Crystal, Space group, System, experimental value, Theory, Remark, Result
B1 SrTe, -, -, -, r2SCAN+rVV10, -, energy of formation -2.04 eV/atom
orthorhombic CrVO4, "Cmcm, No. 63", -, -, r2SCAN meta-GGA, -, shear modulus 64 GPa; Young's modulus 160 GPa
HgGa2GeAs4, "I-42m, No. 121", (100) slab, -, r2SCAN+rVV10, -, surface energy 0.81 J/m2
LiMgP, "P-43m, No. 215", -, -, HSE06 hybrid DFT, -, computed least direct gap 2.28 eV
AuBe5-type ZrNi5, -, -, -, r2SCAN+DMFT at 600 K with a fixed double counting, with mostly assumed scattering, paramagnet's electronic thermal conductivity at 600 K by DMFT 22.0 W/(m K)
GaTa4Te6Se2, Imm2, -, -, r2SCAN+rVV10, -, energy of formation -0.56 eV/atom
PdAsSe, "P213, No. 198", -, volume 18.87 Å³/atom (diffraction), r2SCAN meta-GGA, -, volume 19.3 Å³/atom
pyrite-type NiS2, "Pa-3, No. 205", -, -, r2SCAN meta-GGA, -, computed least direct gap 0.82 eV